Computed values

DFT-r2SCAN run on CdLi2Se2SiTe2 (Fmm2, No. 42) finished: volume = 27 Å³ per atom
MVS run on Al8Fe4Ti (I4/mmm, No. 139), at 5 GPa (remark: doubtful) finished: net magnetic moment = 0.5 μB per atom
DFT-r2SCAN run on Ca3SnNb2O9 (P-3m1) finished: volume = 13 Å³ per atom
r2SCAN+rVV10 run on C12O12Ru4S4 (I-43m, No. 217), at 1.5 GPa finished: lattice constant a = 9.759 Å, density = 3.104 g/cm³, mean distance to the nearest neighbour = 1.400 Å, shortest distance from C to its first shell of neighbours = 1.140 Å, longest distance from C to its first shell of neighbours = 1.140 Å, change in volume = -6.482 %
DFT-HSE06 run on CdCu2Sb2Sr (P-3m1, No. 164) finished: theoretical band gap = 0.0 eV
DFT-HSE06 run on O3PbZr (R-3, No. 148), +0.5% uniaxial strain along [0001] (remark: doubtful: it relaxed to a cell whose proportions differ from the given one's by over 8%) finished: theoretical band gap = 4.0 eV
MACE-MPA-0 (machine-learned potential) run on ordered In0.375Ga0.625P0.625As0.375 (Pmm2, No. 25) finished: lowest optical phonon at the zone centre (negative if imaginary) = 38.36 cm⁻¹
PET-OMat-S (machine-learned potential) run on NaLa2TaO6 (P21/c), +2.4% biaxial strain in the (100) plane finished: energy relative to the unstrained cell = 9.443 meV/atom, mean in-plane stress, positive in tension = 4.221 GPa
r2SCAN+D3(BJ) run on C8H12N4 (P-1, No. 2), at 1 GPa finished: lowest optical phonon at the zone centre (negative if imaginary) = 85.46 cm⁻¹
DFT-PBEsol run on Zn7S2Se2Te3 (C2/m) finished: formation energy = -0.3 eV per atom
DFT-HSE06 run on BaRb2Se4Sn2 (C2/m, No. 12) finished: mean electron effective mass = 0.32 electron masses
HSE06+D3(BJ) run on Se2SnTe2V (P2/m, No. 10) (remark: not the ground state) finished: net magnetic moment = 0.3 μB per atom
M06-SX run on tetradymite (Bi2Te2S) (R-3m), +6.75% shear strain between [1-100] and [0001] finished: theoretical smallest direct gap = 0.786 eV [experimental value: unstrained Bi2Te2S (R-3m): band gap 0.22 eV (polycrystal, from the Seebeck coefficient against temperature)]
N12 run on dimorphite (As4S3), at 0.5 GPa finished: theoretical smallest direct gap = 1.927 eV
EAM (force field) run on Cu4Ti3 (I4/mmm, No. 139), -1.6% uniaxial strain along [001] finished: energy relative to the unstrained cell = 0.420 meV/atom, uniaxial stress, positive in tension = -0.684 GPa
PET-OMat-S (machine-learned potential) run on BC3Nb3 (Imm2, No. 44) finished: volume = 11 Å³ per atom
DFT (LDA) run on CoAg2Cu2 (I4/mmm), +2% biaxial strain in the (001) plane finished: net magnetic moment = 0.3 μB per atom
r2SCAN+D3(BJ) run on C20Cl14N4 (P-1), at 3 GPa finished: hole mass (harmonic mean over directions) = 3.498 m_e
DFT-r2SCAN run on CuRh3Zn4 (Cmcm, No. 63) finished: volume = 13 Å³ per atom
DFT-r2SCAN run on Au2Cu (Cmcm), +2% biaxial strain in the (001) plane finished: lattice constant a = 3.723 Å, density = 15.95 g/cm³, mean distance to the nearest neighbour = 2.740 Å, shortest distance from Au to its first shell of neighbours = 2.730 Å, strain normal to the (001) plane = -2.675 %
PET-OMat-S (machine-learned potential) run on Co2GePtSi2 (Amm2, No. 38) (remark: without LO-TO splitting) finished: highest zone-center phonon frequency = 390 cm⁻¹
rev-vdW-DF2 run on NbS2Se2Sn (P-3m1, No. 164) finished: theoretical band gap = 0.0 eV
optB88-vdW run on Al4Cu3Pt (P4/mmm, No. 123) finished: density of states within about 0.2 eV of the Fermi level = 0.233 states/eV per atom
DFT-r2SCAN run on F6HfNb (Fm-3m, No. 225) (remark: doubtful: a missing or small moment may come from starting with too little spin, or none) finished: density = 4.508 g/cm³, mean distance to the nearest neighbour = 2.026 Å, lattice constant a = 8.281 Å, mean distance from the Nb site to its 6 nearest neighbours = 2.129 Å
PET-OMat-S (machine-learned potential) run on Co5Mo2Rh (Amm2, No. 38) finished: volume = 12 Å³ per atom
DFT-PBEsol run on GeHgSe (Pmn21, No. 31), +2.4% biaxial strain in the (001) plane finished: mean in-plane stress, positive in tension = 1.414 GPa
HSE06+BSE run on akimotoite (MgSiO3) (R-3), -1.5% biaxial strain in the (11-20) plane finished: reflectance at 589 nm = 7.961 %, refractive index at 589 nm = 1.786, refractive index at 193 nm = 2.024, extinction coefficient at 193 nm = 0.000 [experimental value: unstrained MgSiO3 (clinoenstatite): refractive index 1.66 (at 589 nm, single value)]
DFT-PBEsol run on Co4NiRuTi4 (P4/mmm, No. 123) finished: volume = 12 Å³ per atom
DFT (LDA) run on Ag3Cu2Pd2 (Cm, No. 8), +3% biaxial strain in the (010) plane finished: theoretical band gap = 0.0 eV
HISS run on Y2Cu4As5 (I4/mmm), +1.6% uniaxial strain along [110], other dimensions held finished: density of states within about 0.4 eV of the Fermi level = 0.236 states/eV per atom
MS-PBEl run on Cd2NiO3 (P-3m1, No. 164), spins up-up-down-down finished: largest spin moment on one atom = 1.632 μB, energy relative to the parallel start = 3.562 meV per Ni atom
DFT-r2SCAN run on GeSn2 (Fm-3m, No. 225) finished: volume = 28 Å³ per atom